r2SCAN+rVV10 gives Hg substituting for Bi in GeBi2Te4 (R-3m) (25% Hg) a calculated max. energy gap near E_F of 0.469 eV and a calculated highest occupied to lowest unoccupied eigenvalue gap of 0.000 eV. Measurements on undoped GeBi2Te4 (R-3m) find a band gap of 0.18 eV. HSE06 predicts that the (101) surface of tetragonal Ni4Sn2Sr (I4/mcm) (13.7 Å film) has a vacuum work function of 3.58 eV. PBEsol predicts that Ir_Rh in tetragonal CoHf3Rh2 (P4/mmm) (25% Ir) (remark: doubtful) has an electronic density of states near the Fermi level (within about 0.4 eV) of 0.842 states/eV per atom, a net spin magnetization integrated over the cell of 0.047 μ_B and a largest local magnetic moment (spin contribution) of 0.782 μ_B. r2SCAN predicts that the (11-20) surface of trigonal ordered Cd0.75Hg0.25Te (P3m1) (6.9 Å film) has an ionisation energy of 5.61 eV. r2SCAN gives the (100) surface of orthorhombic SSeTeZn3 (Imm2) (8.1 Å film) an ionisation energy of 5.54 eV. r2SCAN+SOC predicts that B_P (next to 4 Sc, 4 Ti and 1 Zr) in tetragonal P2ScTi2Zr (I4mm) (1 in 10) (remark: doubtful: it includes the strain energy of another functional's geometry) has a substitutional energy of 3.08 eV. PBEsol predicts that the (100) surface of orthorhombic AuSb (Pnma) (12.3 Å film) has an electronic density of states near the Fermi level (within about 0.4 eV) of 0.458 states/eV per atom. LAK predicts that orthorhombic MgS3Zn2 (Imm2) (remark: doubtful: it includes the strain energy of another functional's geometry) has a formation energy from the elements of -1.30 eV atom⁻¹. PBEsol gives V_Zr× (site 1 of 2) in hexagonal C2SbSnZr4 (P-6m2) (32-atom cell, from the pure elements) (remark: doubtful) a formation energy of 4.33 eV. r2SCAN gives Fe_Al× in cubic Al2FeMn (Fm-3m) (32-atom cell) an electronic density of states near the Fermi level (within about 0.4 eV) of 0.653 states/eV per atom, a DOS spin polarization near E_F of -41.27 % and a largest local magnetic moment (spin contribution) of 3.335 μ_B. HSE06 predicts that Föppl-structure LiO has a calculated max. energy gap near E_F of 4.682 eV and a calculated highest occupied to lowest unoccupied eigenvalue gap of 4.682 eV. Experimentally, LiO (P63/mmc) has an optical gap of 3.0 eV (powder, 295 K, UV/Vis diffuse reflectance). HSE06 gives the (110) surface of tetragonal Au3Mg2Ti (P4/mmm) (6.7 Å film) a calculated electronic band gap of 0.00 eV. r2SCAN+SOC predicts that V_S× (site 6 of 6) in monoclinic Cd4HgMgS6 (Cm) (36-atom cell, from the pure elements) (remark: doubtful: it includes the strain energy of another functional's geometry) has a formation energy of 3.09 eV. LDA gives H_i× in monoclinic AsLi (P21/c) (32-atom cell, Li-rich) (remark: doubtful: it includes the strain energy of another functional's geometry) a formation energy of 0.76 eV. OFR2 predicts that v_Sn× in tetragonal Sn2TiV5 (P-4m2) (32-atom cell) has an electronic density of states near the Fermi level (within about 0.4 eV) of 1.147 states/eV per atom. HSE06 predicts that hexagonal PbRhSc3SiY3 (P-6) (remark: doubtful: it includes the strain energy of another functional's geometry) has a formation energy from the elements of -0.73 eV atom⁻¹. rVV10 gives an atomically thin sheet of monoclinic FLiO3S (C2/m) (1 layer) a cleavage energy E_cl of 0.25 J m⁻². PBEsol gives a film, in (110) orientation, of NbO4Ti (about 7 Å thick ({100} on the underlying tetragonal axes)) a calculated electronic band gap of 0.00 eV. HSE06 predicts that V_S× in rock-salt NpS (32-atom cell) has a net spin magnetization integrated over the cell of 68.62 μ_B and a largest local magnetic moment (spin contribution) of 3.675 μ_B. PBEsol gives orthorhombic BeS2Te2Zn3 (Cmm2) (remark: doubtful) a static k value of 10.3. r2SCAN gives tetragonal Pt2Si4TiW (P4/mmm) an electronic density of states near the Fermi level (within about 0.4 eV) of 0.446 states/eV per atom. HISS+SOC predicts that the (010) surface of monoclinic BiGaIn2S6 (P21/m) (7.6 Å film) has a calculated E_g^dir of 2.974 eV. PBEsol gives orthorhombic BeS2Se2Zn3 (Cmm2) a direction-averaged optical dielectric constant of 6.459 and an orientationally averaged refractive index in the long-wavelength limit of 2.542. PBEsol predicts that monoclinic Cu2Ni3Sn2 (Cm) has a mean atomic volume of 14.8 Å^3/atom.